First-principles data

Calculations on a (001) film of LiInF3 (about 13 Å thick (on the ordered crystal's own axes), with Ga for the outermost In) with DFT-HSE06 yield a theoretical band gap of 0.00 eV.
Calculations on KAgF6 (R-3m) with GW (G0W0 from r2SCAN) yield a theoretical band gap of 5.31 eV.
With DFT-HSE06, we obtain for the (10-11) surface of MgNi4P2 (R-3m) (9.7 Å film) a theoretical band gap of 0.00 eV.
Calculations on MgTaN2 (I41/amd) with DFT-HSE06 yield a theoretical band gap of 0.00 eV.
Calculations on the (101) facet of Mg2Pd (I4/mcm) (10.5-Å-thick slab) with DFT-HSE06 yield a theoretical band gap of 0.00 eV.
With DFT-PBEsol, we obtain for a (101)-cut slab of TaRu3Ge2 (thickness ≈ 11 Å, indices referred to the ordered cell) a theoretical band gap of 0.00 eV.
With DFT-PBEsol, we obtain for the (100) facet of BaMoFeP2 (I-4m2) (7.7-Å-thick slab) a theoretical band gap of 0.00 eV.
With DFT-HSE06, we obtain for the (11-20) surface of Fe2Co (P-6m2) (7.3 Å film) a theoretical band gap of 0.00 eV.
Calculations on the (100) facet of Mg2InBi (Pmmn) (10.5-Å-thick slab) with DFT-HSE06 yield a theoretical band gap of 0.00 eV.
With DFT-HSE06, we obtain for the (10-10) facet of HfCuZn (P-62m) (5.8-Å-thick slab) a theoretical band gap of 0.00 eV.
With DFT (LDA), we obtain for the (110) facet of CaIn2SnBi2 (Pmc2_1) (8.6-Å-thick slab) a theoretical band gap of 0.00 eV.
With DFT-HSE06, we obtain for the (10-10) facet of Ni2InGa2 (P-3m1) (11.0-Å-thick slab) a theoretical band gap of 0.00 eV.
Calculations on a (100)-cut slab of InGaN2 (t_film ≈ 8 Å, surface ∥ parent {11-20}_hex) with DFT-HSE06 yield a theoretical band gap of 1.72 eV.
Calculations on the (110) facet of Hf3ZrC4 (P4/mmm) (6.9-Å-thick slab) with DFT-HSE06 yield a theoretical band gap of 0.00 eV.
With DFT-HSE06, we obtain for the (100) facet of EuIr2Si2 (I4/mmm) (8.1-Å-thick slab) a theoretical band gap of 0.00 eV. Measurements on bulk EuIr2Si2 (I4/mmm) find a band gap of 0 eV (a metal, no gap).
With BLYP, we obtain for a (10-11)-cut slab of Fe3SnGe (slab thickness of about 8 Å, indexed in the ordered cell, Fe atoms nearest the surface replaced with Co) a theoretical band gap of 0.00 eV.